Crystal; Space group; Case; Theory; Remark; Result; observed
C6H18Cr2N12; #148; uniaxial strain ∥ [1-100]: -0.8%; DFT-HSE06; -; largest spin moment on one atom 2.732 μB; -
β-O; #166; biaxially strained by -1% in the (0001) plane; HSEsol; -; largest spin moment on one atom 0.830 μB; -
Tl2CrFCl3; #71; -; DFT-r2SCAN; -; largest spin moment on one atom 3.272 μB; -
Na2MnF6; #162; (11-20)-layered antiferromagnetic order; r2SCANh; -; "largest spin moment on one atom 2.620 μB; energy relative to the ferromagnetic start -0.08 meV per Mn atom"; -
Ba2MnB2O6; #12; (001)-layered antiferromagnetic order; vdW-DF-cx; -; largest spin moment on one atom 4.550 μB; -
RbLi2CrO4; #121; (001)-layered antiferromagnetic order; DFT-HSE06; -; largest spin moment on one atom 0.975 μB; -
Gd2Mo2O7; C2/m; -; DFT-HSE06; -; largest spin moment on one atom 6.837 μB; Gd2Mo2O7 (Fd-3m): ordered moment = 5.7 μB (for Gd, 1.7 K, neutron powder diffraction)
CoNiF5; #15; -; DFT-r2SCAN; -; largest spin moment on one atom 3.160 μB; -
TiW2CrN4; P3m1; P3m1 order with 4% unlike pairs; DFT-HSE06; -; largest spin moment on one atom 2.961 μB; -
BaCeCo2O6; #123; at 6 gigapascals; DFT-r2SCAN; -; largest spin moment on one atom 0.000 μB; -
FeBi2F8; #12; -; r2SCAN0; -; largest spin moment on one atom 3.625 μB; -
trirutile Ta2VO6; -; -; DFT-HSE06; not the ground state; "largest spin moment on one atom 2.113 μB; median energy of the optical transitions 6.065 eV"; -